1. Co₂GaHf (space group Fm3̄m): PET-OMat-S (machine-learned potential) formation energy per atom -0.48 eV/atom
2. Rb3LaCl6 (space group C2/m): r2SCAN theoretical Eg^dir 5.354 eV
3. Mo₃Si₄Ti₃ (space group Amm2): PET-OMAD-S (machine-learned potential) formation energy per atom -0.69 eV/atom
4. PbSe₃Sn₂ (space group C2/m): r2SCAN mean atomic volume 27.9 Å3/atom
5. Cu₄Ti₃ (space group I4/mmm): MACE-MPA-0 (machine-learned potential) lowest optical phonon frequency at Γ (imaginary shown as negative) 107.1 cm^-1
6. SrGeNb2O8 (space group C2/m): HSE06 theoretical Eg^dir 5.860 eV
7. Ag₂GeMgS₄ (space group P4̄2m): PET-OMAD-S (machine-learned potential) mean atomic volume 21.8 Å3/atom
8. B₆Nb₂Y (space group P6/mmm): r2SCAN density of states within about 0.2 eV of the Fermi energy 0.229 states/eV per atom
9. tetragonal strontium carbide (space group I4/mmm), +2.4% (110) biaxial strain: HSE06 a 4.142 Å, unit-cell edge length c 6.957 Å, density 3.108 g/cc, avg. NN distance rNN 1.787 Å, distance from carbon to the closest atom in its first coordination shell 1.255 Å, maximum distance from C to its first-shell neighbors 1.255 Å; vs expt.: unstrained SrC2 (I4/mmm): a = 4.114, c = 6.766 Å (diffraction), density = 3.19 g/cm³ (pycnometry)
10. Ge₇Si₄Sn (space group P1): r2SCAN mean atomic volume 22.7 Å3/atom
11. Ba₂LuO₆P (space group Fm3̄m): PBEsol (remark: without LO-TO splitting) highest-frequency Γ mode without LO–TO splitting 753 cm^-1
12. Sr3Sn2O7 (space group Cmmm): PBEsol harmonic average of the effective mass of holes over crystal directions 1.057 m_e